Computed values

| Crystal | Symmetry | System | experimental value | Method | Remark | Result |
|---|---|---|---|---|---|---|
| Mn$_2$CO$_4$ | Fddd | - | - | PBE+U | - | volume 10.1 Å³/atom |
| silver magnesium oxide Ag$_6$MgO$_4$ | P6$_3$mc | - | - | PBE+D3(BJ) | doubtful | density of states within about 0.4 eV of the Fermi level 0.191 states/eV per atom |
| ordered Ge$_{0.125}$Si$_{0.875}$ | P-43m | -1.5% biaxial strain parallel to (001) | - | HSE06@PBE | - | calculated band gap 0.82 eV |
| Ga$_4$AlP$_2$Sb$_3$ | R3m | - | - | PET-OMat-S (machine-learned potential) | - | lowest optical phonon at the zone centre (negative if imaginary) 35.50 cm⁻¹ |
| NaAlSSe | R3m | - | - | LDA | - | calculated band gap 0.86 eV |
| sodium lithium sulfide Na$_5$LiS$_6$ | Amm2 | - | - | r2SCAN | - | mean electron mass 0.35 m_e |
| ordered W$_{0.75}$Mo$_{0.25}$Se$_2$ | P-6m2 | under 2 GPa pressure | - | PBE+D3(BJ) | - | mean electron mass 0.45 m_e |
| barium zirconium titanium oxide Ba$_2$ZrTiO$_6$ | Fm-3m | under 5 GPa pressure | - | rigid-ion Morse (force field) | - | volume 13.3 Å³/atom |
| ZrSiO$_4$ (zirconium silicate) | F-43m | - | - | HSE06 | - | calculated smallest direct gap 6.492 eV |
| sodium bismuth oxide NaBiO$_2$ | R-3m | - | - | r2SCAN | - | energy of formation -1.36 eV/atom |
| ZnO (zinc oxide) | - | 2D sheet | - | HSE06@PBE | - | electron affinity 3.07 eV |
| Ge$_2$ZrSiO$_6$ | Pmm2 | - | - | mBJ | - | mean electron mass 0.45 m_e |
| Cd5SSe2Te2 | R3m | +1% uniaxial strain along [0001], other dimensions held | - | PBE | - | energy relative to the unstrained cell 0.460 meV/atom; uniaxial stress, positive in tension 0.690 GPa |
| Ni$_3$Al$_4$ intermetallic | C2/m | -1.2% biaxial strain parallel to (100) | - | EAM (force field) | - | volume 13.7 Å³/atom |
| BaNi2P2 | I4/mmm | on the lattice of BaIr2P2 | - | PBEsol | - | mean distance to the nearest neighbour 2.493 Å; mean distance from the Ni site to its 4 nearest neighbours 2.253 Å |
| TaRu3O8 | Cmmm | - | - | WC | doubtful: it includes the strain energy of another functional's geometry | energy of formation -1.55 eV/atom |
| zinc-blende cadmium sulfide | F-43m | -3% biaxial strain parallel to (111) | unstrained CdS (P63mc): static permittivity = 9.5 (298 K) | PBE | doubtful | static permittivity 10.0 |
| Pd$_3$Cu intermetallic | Pmmm | - | - | PBEsol | without LO-TO splitting | top optical phonon 235 cm-1 |
| ordered Ge$_{1.5}$Si$_{1.5}$N$_4$ | P-6 | -1.5% biaxial strain parallel to (0001) | - | PBEsol | doubtful | hole mass (harmonic mean over directions) 1.351 m_e; energy relative to the unstrained cell 7.766 meV/atom |
| zinc-blende GaN | F-43m | +1.2% biaxial strain in the (001) plane | unstrained GaN (P63mc): volume = 11.52 Å³/atom (diffraction) | Stillinger-Weber (force field) | - | volume 11.6 Å³/atom |
| AlGaSe3 | R32 | - | - | MACE-MPA-0 (machine-learned potential) | - | energy of formation -0.57 eV/atom |
| niobium tungsten selenide NbWSe$_4$ | P-6m2 | +1.2% biaxial strain parallel to (0001) | - | rev-vdW-DF2 | - | density of states within about 0.2 eV of the Fermi level 0.481 states/eV per atom; energy relative to the unstrained cell 3.764 meV/atom; mean in-plane stress, positive in tension 2.296 GPa |
| δ1-molybdenum mononitride | - | -1% biaxial strain parallel to (10-10) | unstrained MoN (P63mc): volume = 10.01 Å³/atom (diffraction) | PBE | - | volume 10.1 Å³/atom |
| NbWTi2O8 | Pm | +2.4% biaxial strain in the (100) plane | - | PBEsol | - | longest distance from O to its first shell of neighbours 2.080 Å; strain normal to the (100) plane -3.097 % |